Calculated properties

At the DFT (PBEsol) level, In2Si2O7 (C2/m) shows an average electron effective mass of 0.35 m_e.
According to DFT (PBE), Fe (I4/mmm) ((001) plane strained biaxially by +2.4%) has a net magnetic moment μ of 0.00 Bohr magnetons per atom. Experimentally, Fe (bct, I4/mmm) has a saturation moment per atom of 2.2 μB (40 K, 0.8 nm film on MgO(001), Au capped, polarised neutron reflection).
At the PET-OMAD-S (machine-learned potential) level, Ta2AsP (P-6m2) (P-6m2 order with 62% unlike pairs) shows a formation enthalpy of -0.79 eV per atom.
According to DFT (r2SCAN), MoS2Se2Ti (P-6m2) ((0001) plane strained biaxially by -2%) has a theoretical VBM–CBM gap of 0.00 eV.
At the DFT (r2SCAN) level, Al5CuPt2 (Pm) ((010) plane strained biaxially by +3%) shows a longest Cu–neighbour distance in the first coordination sphere of 2.865 Å and an out-of-plane strain ε_⊥ for the (010) orientation of -5.092 %.
At the DFT (PBE) level, In5Sn (C2/m) (-0.75% biaxial strain in the (010) plane) shows an average DOS within approximately ±0.2 eV of the Fermi level of 0.489 states/eV per atom, an E_strained − E_unstrained of 0.247 meV per atom and an average in-plane normal stress (+ tensile, − compressive) of -0.192 GPa.
According to DFT (PBE), AuNi7 (P4/mmm) ((001) plane strained biaxially by -4.5%) has an average DOS within approximately ±0.2 eV of the Fermi level of 1.761 states/eV per atom, a spin polarization ratio near the Fermi energy of -77.57 %, a largest atomic spin magnetic moment of 0.640 Bohr magnetons and an average in-plane normal stress (+ tensile, − compressive) of -11.99 GPa.
According to DFT (LDA), Ge7Si (Pmm2) (-1.5% biaxial strain in the (100) plane) (remark: without LO-TO splitting) has a highest phonon wavenumber at q = 0 (without LO–TO splitting) of 407 cm⁻¹.
At the MACE-MPA-0 (machine-learned potential) level, HfO8Si2Sn (Pmmm) shows a volume per atom of 10.5 Å³/atom.
At the DFT (PBEsol) level, C2Cd2W (Imm2) shows a volume per atom of 18.2 Å³/atom.
According to HSE06@PBE, BiCsF4 (R-3m) (sheared by +0.75% between the [0001] and [1-100] axes) has a theoretical direct gap E_g,dir of 6.082 eV.
At the DFT (LDA) level, PdSe (Fm-3m) (remark: doubtful: it includes the strain energy of another functional's geometry) shows a relative total energy (P42/m phase taken as zero) of 50.20 meV per atom.
At the SevenNet-0 (machine-learned potential) level, Co2Fe3Pd (P-3m1) shows a volume per atom of 12.1 Å³/atom.
According to SevenNet-0 (machine-learned potential), Ge3Si5V2W2 (Pm) has a lowest zone-center optical phonon frequency (negative if imaginary) of 71.75 cm⁻¹.
At the DFT (PBEsol) level, Au3In3Ti2 (Amm2) (1.5 GPa) shows a volume per atom of 18.1 Å³/atom.
According to MACE-MPA-0 (machine-learned potential), CdMgSSe (P3m1) (+1.5% biaxial strain in the (11-20) plane) has a volume per atom of 27.1 Å³/atom.
According to SevenNet-l3i5 (machine-learned potential), AlAs4GaIn2 (Pm) has a volume per atom of 26.6 Å³/atom.
At the GFN1-xTB (tight binding) level, CSi11 (Cm) (sheared by +4.5% between the [010] and [001] axes) shows an average DOS within approximately ±0.4 eV of the Fermi level of 0.117 states/eV per atom, an E_strained − E_unstrained of 3.534 meV per atom and a shear component of the stress tensor of 1.514 GPa.
At the GW (G0W0 from PBE) level, ordered AlP0.25As0.75 (I-42m) shows a theoretical VBM–CBM gap of 2.05 eV.
According to DFT (PBE), a 2D form of Hg2MoO4 has an ionization potential (IP) of 6.99 eV.
According to DFT (PBEsol), cubic H2Lu has a volume per atom of 10.2 Å³/atom. In experiments on it, the volume is 10.62 Å³/atom (diffraction).
At the DFT (PBEsol) level, S2ScTl (P63/mmc) ((10-10) plane strained biaxially by -1%) (remark: without LO-TO splitting) shows a highest phonon wavenumber at q = 0 (without LO–TO splitting) of 362 cm⁻¹.
At the RPBE level, GePbC2 (R3m) shows a volume per atom of 19.1 Å³/atom.
At the PET-OMat-S (machine-learned potential) level, AuNiSi2 (Pmn21) (remark: without LO-TO splitting) shows a highest phonon wavenumber at q = 0 (without LO–TO splitting) of 375 cm⁻¹.